Simulation summary

[hybrid DFT (HSE06)] Cd₂Ni₃Si in R3̄m, #166: average volume per atom = 14 A^3/atom
[SCAN+rVV10] In₂AlGaSbAs₃ in Cm, #8: average volume per atom = 27 A^3/atom
[DFT (r2SCAN)] CsGaAsH in P3m1: average volume per atom = 25 A^3/atom
[rVV10] Nb₂O₅ (niobium(V) oxide) in Pmmn, #59: average volume per atom = 14 A^3/atom; vs lab value: Nb2O5 (C2/c): volume 11.91 Å³/atom (diffraction)
[DFT (LDA)] Rb₂PdSe₂ in Immm, #71: average volume per atom = 27 A^3/atom
[r2SCAN+rVV10] zinc-blende gallium antimonide: average volume per atom = 28 A^3/atom
[r2SCAN+D3(BJ)] AlB2-type scandium diboride: average volume per atom = 10 A^3/atom; vs lab value: volume 10.08 Å³/atom (diffraction)
[DFT-PBEsol] Sn₇PbO₁₂ in P1, #1: average volume per atom = 14 A^3/atom
[DFT-PBEsol] Zr₂Pt₂GaSb in I4̄2d, #122: average volume per atom = 20 A^3/atom
[DFT-PBEsol] Ba₂Pt₃ in P3̄m1, #164: average volume per atom = 33 A^3/atom
[HSE06+D3(BJ)] Zr2TaSe4Te2 in C2/m: average volume per atom = 24 A^3/atom
[BEEF-vdW] ordered Mg₀.₅Zn₀.₅S in Cm, #8: average volume per atom = 22 A^3/atom
[hybrid DFT (HSE06)] Cd2SSe in I41/amd, at 2 GPa: average volume per atom = 21 A^3/atom
[DFT-PBEsol] MgCdZn₅O₇ in R3m, #160: average volume per atom = 12 A^3/atom
[optB86b-vdW] TaAgCo4 in F-43m: average volume per atom = 12 A^3/atom
[r2SCAN+rVV10] La₂CuAl₇ in P4mm, #99: average volume per atom = 20 A^3/atom